- BiCa4OP in I4mm, tetragonal, (100)-plane biaxial strain: +1%, cell clamped out of plane: PET-MAD-S 1.6 (machine-learned potential) (remark: without LO-TO splitting) maximum zone-center phonon frequency (no LO-TO splitting) 380 1/cm
- zinc-blende InAs in F-43m, +1% biaxial strain in the (001) plane: PBE+D3 (remark: without LO-TO splitting) maximum zone-center phonon frequency (no LO-TO splitting) 204 1/cm [measured: unstrained InAs (zinc blende, F-43m): highest zone-centre phonon = 217.3 cm⁻¹ (300 K, Raman)]
- ilmenite MgO3Ti: r²SCAN (remark: without LO-TO splitting) maximum zone-center phonon frequency (no LO-TO splitting) 717 1/cm [measured: highest zone-centre phonon = 714 cm⁻¹ (powder, 293 K, Raman spectroscopy)]
- Pt2ScV in Amm2, orthorhombic: MACE-MPA-0 (machine-learned potential) (remark: without LO-TO splitting) maximum zone-center phonon frequency (no LO-TO splitting) 211 1/cm